{"formula": "Sr2B2S5", "sg": "P1, triclinic", "case": "phosphorus at the sulfur position (P_S) (site 5 of 5), 1 out of 20", "xc": "MACE-MPA-0 (machine-learned potential)", "substitution energy [eV]": 2.42}
{"formula": "BaPd2P4(100) surface", "sg": "I4/mmm, tetragonal", "case": "d_slab = 3.4 Å", "xc": "r2SCAN meta-GGA", "mean distance to the nearest neighbour [Å]": 2.414, "distance between the film's outermost nuclei [Å]": 3.143, "shortest distance between two atoms [Å]": 2.208}
{"formula": "BaRuPF(100) surface", "sg": "P4/nmm, tetragonal", "case": "d_slab = 10.2 Å", "xc": "r2SCAN meta-GGA", "mean distance to the nearest neighbour [Å]": 2.425, "distance between the film's outermost nuclei [Å]": 8.592, "shortest distance between two atoms [Å]": 2.264}
{"formula": "HfPd2Au6(001) surface", "sg": "C2/m, monoclinic", "case": "d_slab = 12.3 Å", "xc": "r²SCAN+SOC", "work function [eV]": 4.81}
{"formula": "Ni3Cu3Sn2", "sg": "Pmmm", "case": "neutral Sn-on-Ni antisite (next to 4 Cu, 4 Ni and 4 Sn), 32-atom cell", "xc": "DFT (PBEsol)", "density of states within about 0.4 eV of the Fermi level [states/eV per atom]": 0.463}
{"formula": "SrCa2Pd2", "sg": "P4/mbm, tetragonal", "case": "neutral strontium vacancy (V_Sr), pure-element reservoirs, 30-atom supercell", "xc": "SevenNet-l3i5 (machine-learned potential)", "formation energy [eV]": 0.87}
{"formula": "MnAu14Ge", "sg": "Amm2, orthorhombic", "case": "neutral gold vacancy (V_Au) (site 4 of 7), supercell of 32 atoms", "xc": "r2SCAN meta-GGA", "density of states within about 0.4 eV of the Fermi level [states/eV per atom]": 0.338, "spin polarisation near the Fermi level [%]": -6.57, "largest spin moment on one atom [μB]": 4.391}
{"formula": "Sr2CuZn2Sb3", "sg": "P63/mmc", "case": "neutral Cu-on-Zn antisite, 48-atom cell", "xc": "r2SCAN meta-GGA", "mean outward shift of the defect site's first shell of neighbours [Å]": -0.025, "largest shift of a host atom [Å]": 0.073}
{"formula": "Rh3CuZn2", "sg": "Cmmm", "case": "(010) surface, 18.9 Å film", "xc": "DFT (PBEsol)", "surface energy [J/m²]": 1.98}
{"formula": "NbPd5Ag2", "sg": "I4/mmm, tetragonal", "case": "platinum at the palladium position (Pt_Pd) (next to 4 Ag, 2 Nb and 6 Pd), 1 out of 20", "xc": "r²SCAN+D3(BJ)-ATM", "substitution energy [eV]": -0.23}
{"formula": "Sn5Ge3Si4", "sg": "P3m1, trigonal", "case": "neutral germanium antisite on the silicon site (Ge_Si) (site 1 of 4), pure-element reservoirs, 36-atom supercell", "xc": "HSE06 hybrid DFT", "remark": "doubtful: it includes the strain energy of another functional's geometry", "formation energy [eV]": -0.14}
{"formula": "RhAgTe4", "sg": "P2/m, monoclinic", "case": "neutral tellurium vacancy (V_Te) (3-fold site), pure-element reservoirs, 24-atom supercell", "xc": "r2SCAN meta-GGA", "formation energy [eV]": 1.38}
{"formula": "Ga2Al2NP3", "sg": "Cm", "case": "(010) surface, 5.5 Å film", "xc": "DFT-LDA", "computed band gap [eV]": 0.53}
{"formula": "Ag2Cu", "sg": "P4/nmm, tetragonal", "case": "platinum at the silver position (Pt_Ag) (13-fold site), 1 out of 16", "xc": "r2SCAN meta-GGA", "substitution energy [eV]": -0.50}
{"formula": "GaSF", "sg": "P3m1", "case": "sheet, 2 layers", "xc": "PBEsol+D3+SOC", "remark": "doubtful", "ionization potential [eV]": 3.90}
{"formula": "GeGaSbSe", "sg": "P3m1, trigonal", "case": "nanosheet, 1 ML", "xc": "optB86b-vdW", "remark": "doubtful", "electron affinity [eV]": 4.46}
{"formula": "ordered Ga0.5Al0.5As0.5Sb0.5(11-20) surface", "sg": "R3m, rhombohedral", "case": "d_slab = 4.2 Å", "xc": "HSE06 hybrid DFT", "electron affinity [eV]": 3.48}
{"formula": "Ba5Nb4O15", "sg": "P-3m1, trigonal", "xc": "N12", "formation energy [eV per atom]": -2.92}
{"formula": "Fe2PtNi2", "sg": "P4mm, tetragonal", "xc": "MACE-MPA-0 (machine-learned potential)", "elastic constant C44 [GPa]": 103.8, "Poisson's ratio (Hill average)": 0.327}
{"formula": "AgPd11Cu4B2", "sg": "Pm, monoclinic", "case": "widely separated impurity pair", "xc": "r2SCAN meta-GGA", "remark": "doubtful: the cells may differ in a second way, such as a distortion that only some of them made, so their differences needn't come from the stated change", "density of states within about 0.4 eV of the Fermi level [states/eV per atom]": 0.397, "interaction energy of the pair (negative for attraction) [eV]": -0.029}
{"formula": "NiPt", "sg": "P3m1", "xc": "DFT (PBEsol)", "net magnetic moment [μB per atom]": 0.50, "experiment": "Ni0.5Pt0.5 (alloy, Fm-3m): saturation moment per atom 0.22 μB (average moment per atom)"}
{"formula": "RuPdP(110) surface", "sg": "F-43m, cubic", "case": "d_slab = 7.8 Å", "xc": "r2SCAN meta-GGA", "mean distance to the nearest neighbour [Å]": 2.348, "distance between the film's outermost nuclei [Å]": 6.007, "shortest distance between two atoms [Å]": 2.299}
{"formula": "Hf2Cr3Si", "sg": "P63/mmc", "case": "Nb substituting for Hf, 1 in 12", "xc": "r2SCAN meta-GGA", "lattice constant a [Å]": 4.941, "lattice constant c [Å]": 8.239, "mean distance from the doped site to its 16 nearest neighbours [Å]": 2.933, "change in volume per atom [%]": -0.601}
{"formula": "In5GaP6(100) surface", "sg": "C2, monoclinic", "case": "d_slab = 18.5 Å", "xc": "r²SCAN+D3(BJ)", "surface energy [J/m²]": 0.88}
{"formula": "Y8P3S4", "sg": "C2/m", "case": "neutral H interstitial, 30-atom cell", "xc": "r2SCAN meta-GGA", "density of states within about 0.4 eV of the Fermi level [states/eV per atom]": 0.345}
{"formula": "CaCuSn(10-10) surface", "sg": "P-62m, hexagonal", "case": "d_slab = 12.7 Å", "xc": "r2SCAN meta-GGA", "density of states within about 0.2 eV of the Fermi level [states/eV per atom]": 0.505}
{"formula": "Ca3Pt2In3(10-10) surface", "sg": "P-62m, hexagonal", "case": "d_slab = 12.7 Å", "xc": "HSEsol", "work function [eV]": 2.98}
{"formula": "GaAlSe3", "sg": "Cmc21", "case": "sheet, 3 layers", "xc": "r²SCAN+D3(BJ)", "electron affinity [eV]": 3.99}
{"formula": "BaMg2Sn2(100) surface", "sg": "P4/nmm, tetragonal", "case": "d_slab = 7.3 Å", "xc": "DFT (PBEsol)", "computed band gap [eV]": 0.00}
{"formula": "Mn2CoAl3", "sg": "P4/mmm, tetragonal", "case": "neutral cobalt vacancy (V_Co), pure-element reservoirs, 24-atom supercell", "xc": "DFT (PBEsol)", "formation energy [eV]": 1.29}
{"formula": "cubic CaSiO3 perovskite", "sg": "Pm-3m", "case": "Co substituting for Ca, 1 in 7", "xc": "r²SCAN+rVV10", "remark": "doubtful: the cell's symmetry or starting geometry may have kept it from a lower structure", "substitution energy [eV]": 6.84}
{"formula": "WMo2Cr", "sg": "P4/mmm, tetragonal", "case": "iron at the molybdenum position (Fe_Mo), 1 out of 16", "xc": "DFT (PBEsol)", "density of states within about 0.4 eV of the Fermi level [states/eV per atom]": 0.744, "spin polarisation near the Fermi level [%]": 5.73, "net spin moment of the cell [μB]": 3.014, "largest spin moment on one atom [μB]": 2.214}